{"formula": "trigonal AgScTe2", "sg": "P3m1, No. 156", "xc": "r2SCAN+rVV10", "volume [Å³/atom]": 28.8}
{"formula": "orthorhombic CsRb2TaTe4", "sg": "Pnma, No. 62", "xc": "r2SCAN+rVV10", "volume [Å³/atom]": 42.8}
{"formula": "orthorhombic La2Au3In5", "sg": "Cmc21, No. 36", "xc": "r2SCAN", "volume [Å³/atom]": 24.0}
{"formula": "trigonal La3Al2I4", "sg": "P3m1, No. 156", "xc": "r2SCAN", "volume [Å³/atom]": 37.7}
{"formula": "tetragonal Ba2MgCd3As4", "sg": "P-4m2, No. 115", "xc": "HSE06+D3", "volume [Å³/atom]": 24.7}
{"formula": "CrVO4-type InVO4", "xc": "r2SCAN+U", "volume [Å³/atom]": 13.6, "experiment": "volume 13.53 Å³/atom (diffraction)"}
{"formula": "monoclinic HfVO4", "sg": "P21/c, No. 14", "xc": "r2SCAN+U", "volume [Å³/atom]": 10.9}
{"formula": "orthorhombic AgAuBe4", "sg": "Pmn21, No. 31", "case": "no spin", "xc": "r2SCAN", "volume [Å³/atom]": 11.3}
{"formula": "orthorhombic CsTaWO6", "sg": "Ima2, No. 46", "xc": "r2SCAN", "volume [Å³/atom]": 15.7}
{"formula": "monoclinic MgBe7Te8", "sg": "C2, No. 5", "xc": "r2SCAN+rVV10", "volume [Å³/atom]": 23.6}
{"formula": "monoclinic V2W3O14", "sg": "P21/m, No. 11", "xc": "r2SCAN+U", "volume [Å³/atom]": 13.1}
{"formula": "orthorhombic K2CaHgSbAs", "sg": "Pmc21, No. 26", "xc": "r2SCAN+rVV10", "volume [Å³/atom]": 28.8}
{"formula": "trigonal SiBCP", "sg": "P3m1, No. 156", "xc": "r2SCAN", "volume [Å³/atom]": 11.2}
{"formula": "Cd3ZnS4", "sg": "P63mc", "xc": "r2SCAN+rVV10", "volume [Å³/atom]": 23.5}
{"formula": "MgH2Te2", "sg": "P-3m1", "xc": "r2SCAN+rVV10", "volume [Å³/atom]": 23.3}
{"formula": "layered LiCrO2", "sg": "R-3m, No. 166", "xc": "r2SCAN+U", "volume [Å³/atom]": 8.7, "experiment": "volume 8.76 Å³/atom (diffraction)"}